crystal; symmetry; observed; theory; calculated Eg [eV]
CuInSnSe4; I-4, No. 82; CuInSnSe4 (tetragonal): band gap = 0.71 eV; hybrid DFT (HSE06); 1.43
ZnSe; Fm-3m, No. 225; ZnSe (F-43m): band gap = 2.82 eV; DFT (r2SCAN); 0.00
Bi3AuSe2; P-3m1; -; hybrid DFT (HSE06); 0.00
Ga8Si7CO28; P1, No. 1; -; hybrid DFT (HSE06); 5.65
CaZrGe2O7; C2/c, No. 15; -; hybrid DFT (HSE06); 6.04
CaGd2O4; Pnma, No. 62; -; hybrid DFT (HSE06); 5.00
TlCe2O2; I4/mmm, No. 139; -; hybrid DFT (HSE06); 0.00
La17Sc6SbO36; P1, No. 1; -; hybrid DFT (HSE06); 4.56
Ga2AlN3; Imm2, No. 44; Ga2AlN3 (alloy, P63mc): band gap = 4.09 eV (film, photoluminescence peak); G0W0 with spin-orbit coupling; 4.19
stannite Cu2ZnGeS4; I-42m; band gap = 2.25 eV (stannite, 300 K, direct); DD-RSH-CAM with spin-orbit coupling; 2.11
tetragonal As2O5; -; -; hybrid DFT (HSE06); 3.72
AlCr4Se8; F-43m, No. 216; -; hybrid DFT (HSE06); 0.00
AuBe8Ge7As16; I-4, No. 82; -; DFT (r2SCAN); 0.00
In4Se3S2; C2/m; -; r2SCANh; 0.00
naldrettite (Pd2Sb); -; -; DFT (PBEsol); 0.00
Rb3SbSe3; P213, No. 198; -; hybrid DFT (HSE06); 3.14
sellaite (MgF2); -; band gap = 12.4 eV (reflectance); hybrid DFT (HSE06); 9.47
Ca23GaSn4O32; Cm; -; r2SCANh; 1.35
K3Ag3As2; R-3m, No. 166; -; hybrid DFT (HSE06); 1.64
BaLaGaO4; P212121, No. 19; -; hybrid DFT (HSE06); 5.70
SrCuTeF; P4/nmm, No. 129; -; r2SCAN+rVV10; 1.79
V16Se15Br; Cm; -; hybrid DFT (HSE06); 0.46
ScTaB4; Immm, No. 71; -; r2SCAN+rVV10; 0.00
Rb2Ga2B2P4O16(OH)2; P1; -; DD-RSH-CAM with spin-orbit coupling; 9.79